Simulation summary

Formula, Space group, Theory, Result, measured
rhombohedral Sc3CrO6, R-3, vdW-DF3-opt2, cell parameter a 8.765 angstrom; length of lattice vector c 10.193 angstrom, "a = 8.82, c = 10.22 Å"
cubic Ba2ZnWO6, Fm-3m, r²SCAN+D3, cell parameter a 8.100 angstrom, a = 8.118 Å (powder XRD)
monoclinic Ag2MoI4O14, C2/c, BEEF-vdW, cell parameter a 13.075 angstrom; cell length b 6.000 angstrom; length of lattice vector c 17.982 angstrom; crystallographic angle β 98.20 degrees, -
layered LiCoO2, -, BLYP, cell parameter a 2.880 angstrom; length of lattice vector c 14.181 angstrom, "a = 2.816, c = 14.08 Å (powder X-ray diffraction)"
orthorhombic BaFeF4, Cmc21, DFT-LDA, cell parameter a 4.140 angstrom; cell length b 14.442 angstrom; length of lattice vector c 5.637 angstrom, a = 4.24 Å (on the paper's own axes)
orthorhombic ZnAs, -, RPBE, cell parameter a 5.816 angstrom; cell length b 7.408 angstrom; length of lattice vector c 7.735 angstrom, "a = 5.679, b = 7.277, c = 7.559 Å (powder, X-ray diffraction, on the paper's own axes)"
Cd12Ge17B8O58, P-4, PBE+D3, cell parameter a 15.052 angstrom; length of lattice vector c 4.741 angstrom, "a = 14.928, c = 4.697 Å (293 K, diffraction)"
Cs2Ag2TiS4, P42/mcm, optB86b-vdW, cell parameter a 5.993 angstrom; length of lattice vector c 13.596 angstrom, "a = 6.024, c = 13.566 Å (153 K, X-ray diffraction)"
K2NiF4-type Sr2TiO4, -, DFT (PBE), cell parameter a 3.920 angstrom; length of lattice vector c 12.653 angstrom, "a = 3.884, c = 12.6 Å (K2MgF4 type)"
hexagonal Fe2(SeO3)3, P63/m, BEEF-vdW, cell parameter a 8.139 angstrom; length of lattice vector c 7.548 angstrom, "a = 7.872, c = 7.326 Å (single crystal, single-crystal X-ray diffraction)"
tetragonal BaMn2P2, I4/mmm, r²SCAN+D3, cell parameter a 4.010 angstrom; length of lattice vector c 12.969 angstrom, "a = 4.037, c = 13.061 Å"
parascandolaite (KMgF3), -, vdW-DF2, cell parameter a 4.059 angstrom, a = 4.01 Å (E2_1 (perovskite type))